Simulation summary

1. defect chalcopyrite CdAl2Te4 (I-4), +1% uniaxial strain along [100]: MACE-MPA-0 (machine-learned potential) volume 34.2 Å³ per atom
2. CaCu5-type ThNi$_5$: MACE-MPA-0 (machine-learned potential) volume 14.1 Å³ per atom [experiment: volume 14.02 Å³/atom (diffraction)]
3. magnesium peroxide (MgO$_2$) (R$\bar{3}$m): LDA volume 9.9 Å³ per atom
4. TiVGe (titanium vanadium germanide) (Pnma): PBE volume 15.2 Å³ per atom
5. KI (Fm-3m): PET-OMAD-S (machine-learned potential) volume 43.0 Å³ per atom [experiment: volume 44.09 Å³/atom (diffraction)]
6. W$_2$Hf$_3$C$_5$ (tungsten hafnium carbide) (I$\bar{4}$m2): r²SCAN volume 14.5 Å³ per atom
7. Al$_3$Pt$_2$ intermetallic (P$\bar{3}$m1): EAM (force field) volume 16.4 Å³ per atom
8. ordered Ge$_{0.5}$Si$_{0.5}$O$_2$ (Fmmm): PBEsol volume 19.8 Å³ per atom
9. ordered GeZr$_{0.5}$Ti$_{0.5}$O$_3$ (I4mm): PBEsol volume 13.2 Å³ per atom
10. KMgScH6 (P-6m2): r²SCAN volume 10.2 Å³ per atom
11. FeCoNi intermetallic (Imm2), +1% uniaxial strain along [010]: EAM (force field) volume 11.2 Å³ per atom
12. ZrWC$_2$ (zirconium tungsten carbide) (Pmm2), -2% uniaxial strain along [001]: LDA volume 11.4 Å³ per atom